First-principles data

formula  space group  theory  remark  result  lab value
tetragonal barium copper sulfide fluoride  P4/nmm, No. 129  rev-vdW-DF2  -  lattice constant a 4.092 Å; lattice constant c 8.999 Å  a = 4.123, c = 9.033 Å
orthorhombic thallium titanyl phosphate  Pna2_1, No. 33  HSE06+D3  D3 may have made this false  lattice constant a 13.035 Å; lattice constant b 6.573 Å; lattice constant c 10.436 Å  a = 12.906, b = 6.468, c = 10.519 Å (293 K, diffraction, on the paper's own axes)
Th3P4-type Nd3Te4  -  r2SCAN+D4  -  lattice constant a 9.520 Å  a = 9.43 Å (Th3P4 type)
witherite (BaCO3)  Pnma  RPBE  -  lattice constant a 6.796 Å; lattice constant b 5.417 Å; lattice constant c 9.042 Å  a = 6.434, b = 5.315, c = 8.904 Å (diffraction, on the paper's own axes)